Calculated properties

crystal & space group & system & observed & theory & remark & result \\
\hline
CuSb2PtO6 & R3, rhombohedral & - & - & WC & - & density of states within about 0.2 eV of the Fermi energy 0.514 states/eV per atom \\
ordered Cs2MgSn0.5Si0.5 & Amm2, orthorhombic & - & - & PBEsol+D3(BJ) & - & formation energy -0.19 eV atom⁻¹ \\
Co3AgCu2Au2 & R3m, rhombohedral & - & - & r2SCAN & - & net magnetic moment μ 0.72 Bohr magnetons per atom \\
cubic SrVO3 & Pm-3m & - & a = 3.84 Å (cubic perovskite) & PBEsol & - & a-axis lattice constant 3.816 Å; ρ 5.575 g/cm³; average nearest-neighbor distance 2.066 Å; shortest bond length from O to its first coordination sphere 1.908 Å; d_max from O to its first coordination shell 1.908 Å \\
RuPdSb & F-43m, cubic & - & - & HSE06 & - & min. optical phonon freq. at Γ (imag. as negative) 193.6 cm-1 \\
B2PSb & Pmc21, orthorhombic & - & - & PBEsol & doubtful: the gap is so narrow that the bands may be inverted & electron effective mass 0.28 m_0 \\
Cu2FeAl & Fm-3m & - & - & r2SCAN & not the ground state & density of states within about 0.2 eV of the Fermi energy 0.553 states/eV per atom; ⟨v_F⟩ 4.778 10⁵ m/s; spin polarization near the Fermi level -58.46 %; maximum site-projected spin moment 3.130 Bohr magnetons \\
MgPbS2 & Pmc21 & - & - & HSE06 & - & atomic volume 28.2 Å³ per atom \\
AgOF & C2/m, monoclinic & - & - & r2SCAN & - & formation energy -0.63 eV atom⁻¹ \\
AuSn & P21/m & - & - & r2SCAN & - & density of states within about 0.2 eV of the Fermi energy 0.394 states/eV per atom; ⟨v_F⟩ 10.53 10⁵ m/s \\
Cs6GaBAs4 & C2 & - & - & PBEsol & doubtful & reciprocal of the direction-averaged inverse hole effective mass 2.096 m_0 \\
PtAsS & P213 & - & a = 5.929 Å & r2SCAN & - & ρ 9.342 g/cm³; average nearest-neighbor distance 2.372 Å; a-axis lattice constant 5.989 Å; mean As-site bond distance (CN = 4) 2.448 Å \\
RuPtCuAl & F-43m & - & - & rVV10 & - & atomic volume 14.5 Å³ per atom \\
Ti4O5 & I4/m, tetragonal & (001) plane strained biaxially by +2% & - & HSE12s & - & theoretical energy band gap 0.00 eV \\
La3TiO4Cl5 & Pnma, orthorhombic & (100) plane strained biaxially by -1% & - & HSE06 & - & theoretical energy band gap 5.17 eV \\
Sc5RhAu4 & P4/mmm, tetragonal & lattice fixed to that of Sc5RhPd4 & - & r2SCAN & - & average nearest-neighbor distance 2.832 Å; mean Au-site bond distance (CN = 8) 2.859 Å \\
Zr3SSe5 & Cm, monoclinic & - & - & HSE06 & - & theoretical energy band gap 1.08 eV \\
Co3Pt2PdNi6 & Pmm2 & - & - & PBEsol & - & net magnetic moment μ 0.86 Bohr magnetons per atom \\
Zr2Fe3Ni & R-3m, rhombohedral & - & - & SevenNet-l3i5 (machine-learned potential) & not the ground state & B_0 134 GPa \\
Ag5Al4 & P-1, triclinic & uniaxial strain ∥ [001]: +1.5% & - & PBEsol & - & atomic volume 16.2 Å³ per atom \\
ThCu2Sb2 & P-3m1, trigonal & - & - & TM & - & formation energy -0.39 eV atom⁻¹ \\
C10H12N2 & Cc & at 1.5 GPa & - & r2SCAN+D3(BJ) & without LO-TO splitting & highest optical phonon frequency at Γ 3199 cm-1 \\
In2Al4As5Bi & P3m1, trigonal & (0001) plane strained biaxially by -1.5% & - & HSE06 & - & theoretical smallest valence-to-conduction band gap at the same k-point 0.447 eV; strain energy E_s 5.457 meV/atom; mean in-plane stress σ_∥ (positive = tensile) -2.212 GPa \\
TiSi & Cmmm & +1% uniaxial strain along [001] & - & PBEsol+DMFT & - & maximum dynamically screened moment of a d shell in the paramagnetic state 0.078 Bohr magnetons; largest equal-time local magnetic moment of any d shell 1.618 Bohr magnetons; quasiparticle mass enhancement 1.135 \\